According to PBEsol, Ca2AuN (Fm-3m) (at 2.5 GPa) has a volume per atom of 17.9 Å3/atom. Measurements on Ca2AuN (Cmcm) at ambient pressure find a volume of 19.89 Å³/atom (diffraction).
According to PBEsol, Li4CaCdSn2 (R-3m) has a volume per atom of 19.6 Å3/atom.
According to PET-MAD-S 1.6 (machine-learned potential), In2AlAs3 (P3m1) (uniaxial strain ε = -2% along [1-100]) has a volume per atom of 26.3 Å3/atom.
According to PBE, Ti2SiGe3 (Pc) has a volume per atom of 15.8 Å3/atom.